Simulation summary

When LiYSi in P-62m is calculated with r²SCAN, the magnetic moment is 0.00 μ_B/atom. When hexagonal GaTe is calculated with r²SCAN+rVV10 (remark: without LO-TO splitting), the highest optical phonon frequency at Γ is 288 cm-1. Measurements on GaTe (P63/mmc) find a highest zone-centre phonon of 287.3 cm⁻¹ (film, 9 nm, Raman). We ran vdW-DF3-opt2 on Zr4AsSBr4 in P-3m1 and found that its average volume per atom is 23.5 Å³/atom. We ran r²SCAN+rVV10 on YSe2 in P4/nmm and found that its average volume per atom is 22.7 Å³/atom. When BaMg3Cd2 in P6/mmm is calculated with r²SCAN, from the optical spectrum, the intraband plasma frequency is 4.81 eV. When Li2PbO2 in P-3m1 is calculated with PBE, the average volume per atom is 12.5 Å³/atom. We ran PBEsol on PON in Cc and found that its magnetic moment is 0.00 μ_B/atom. When spinel CdAl2Se4 is calculated with an optimally tuned hybrid (PBE-based), the tuned short-range exact-exchange mixing parameter is 33.5 % and the quadratic spread of the Wannier function used to tune the functional is 2.49 Å². We ran r²SCAN+rVV10 on BiHg4Se2Cl5 in P2_1/c and found that its ε(0) is 14.8. When BaIn4 in I4/mmm is calculated with r²SCAN, the ρ(300 K) for 8 nm × 8 nm wire from r2SCAN is 54.9 μΩ-cm. When YTi2O5F in Cm is calculated with r²SCAN, the average volume per atom is 12.4 Å³/atom. We ran r²SCAN on zinc blende GaN in F-43m and found that its volumetric heat capacity at 298 K in the harmonic approximation (r2SCAN) is 2.54 MJ/(m³·K).